First-principles data

Ni21B6Sb2 (Fm-3m); r2SCAN; shear modulus G 79 GPa; tensile modulus 213 GPa
double perovskite NbCrSr2O6; r2SCAN; magnetic moment per atom 0.00 μB per atom
Ti2NpO6 (C2/m, #12); r2SCAN; bulk elastic modulus 164 GPa
TaNaN2 (P2/c, #13); r2SCAN; mass per unit volume 8.06 g/cm^3; cohesive energy 5.77 eV/atom
Ga3RhCa3 (C2/m, #12); r2SCAN; atomic volume 23.4 A^3/atom
rock-salt magnesia; a hybrid's calculation of manganese's light (HSE06 ΔSCF on r2SCAN+U's structure, scaled to measurement); Mn²⁺ emission energy 1.642 eV
BiInB2O6 (C2, #5); HSE06; heat of formation -1.93 eV/atom
SrCaC2O6 (Pmc2_1, #26); r2SCAN+rVV10; shear modulus G 30 GPa; tensile modulus 80 GPa
Zn2HgTe3 (Cc, #9); an optimally tuned hybrid (PBE-based); tuned fraction of short-range exact exchange 29.8 %; spread of the Wannier function used for tuning 4.04 Å²
InPtMg (F-43m, #216); r2SCAN; atomic volume 21.0 A^3/atom
Y16ZnRu15O48 (P-1); r2SCAN; mass per unit volume 6.84 g/cm^3; energy above the convex hull of competing phases 75 meV/atom; cohesive energy 6.18 eV/atom
Mg2SeS (P-4m2, #115); r2SCANh; atomic volume 24.4 A^3/atom
Bi2Sr2Se5 (P-3m1, #164); HSE06; calculated smallest direct band-gap energy E_g,dir 1.14 eV; calculated E_gap with SO coupling 0.44 eV
Ti3Zr2Ge4 (001) surface (P2_1/c, #14); r2SCAN; electron work function 3.62 eV
CdGa2GeN4 (I-42m); r2SCAN; shear modulus G 91 GPa; tensile modulus 234 GPa
Nb3Ba5O12F (P6_3/m, #176); r2SCAN+rVV10; magnetic moment per atom 0.00 μB per atom
Pr4Te3I (I4/mmm, #139); r2SCAN; atomic volume 33.0 A^3/atom
GaNaK2P2 (Ibam, #72); r2SCAN+rVV10; mass per unit volume 2.59 g/cm^3; energy above the convex hull of competing phases -50 meV/atom; cohesive energy 2.79 eV/atom [measured: density 2.521 g/cm³ (orthorhombic, X-ray density)]
orthorhombic perovskite potassium niobium oxide (100) surface; r2SCAN; ionisation energy 4.88 eV
14H-SiC (P3m1); r2SCAN; bulk elastic modulus 228 GPa [measured: SiC (phase not stated): bulk modulus 224 GPa]
Zr7O8N4 (P1, #1), chlorine interstitial; r2SCAN (remark: with the framework broken); binding energy (BE) of one additional Cl atom -2.88 eV
LaIrO3 (Pnma), interstitial N; r2SCAN; binding energy (BE) of one additional N atom -3.12 eV; effective volume of one added nitrogen atom 11.3 Å^3; net spin moment change of the simulation cell after inserting one nitrogen atom 1 μB
Cd2Mg2TeSe3 (C2, #5); r2SCAN; mass per unit volume 4.55 g/cm^3; energy above the convex hull of competing phases 40 meV/atom; cohesive energy 2.96 eV/atom
ilmenite cadmium titanium oxide (10-14) surface; r2SCAN; surface energy σ 0.92 J m-2
GaZnON (Pmc2_1, #26); r2SCAN; heat of formation -1.08 eV/atom
beta-NaFeO2-type lithium indium sulfide; G₀W₀@r2SCAN (with r2SCAN's spin-orbit coupling added); calculated E_g,dir − E_g (G0W0+SOC) 0.00 eV
Sn4Ni3 (C2/m, #12); PBEsol; mass per unit volume 8.84 g/cm^3; energy above the convex hull of competing phases -15 meV/atom; DOS at E_F 0.40 per eV per atom [measured: density 8.65 g/cm³ (298 K)]
Sn2Y (131) surface (Cmcm, #63); PBEsol; electron work function 3.87 eV
CrB-type VB (Cmcm), (111) surface; r2SCAN; surface energy σ 3.50 J m-2
AuCu3-type Sn3Th; r2SCAN+rVV10; elongation of the equilibrium crystal habit 1; flatness of the equilibrium crystal shape 1; Wulff-averaged surface energy 0.832 J m-2; E_form (5 nm NP) -0.295 eV/atom; equilibrium crystal shape (ECS) sphericity Ψ 0.92
Cu3Pd4La2 (Cmce, #64); r2SCAN; magnetic moment per atom 0.00 μB per atom
double perovskite TaInCa2O6; r2SCAN; single-particle level of the hole polaron measured from the VBM 1.93 eV; stabilisation energy of the self-trapped hole relative to the delocalised hole 0.69 eV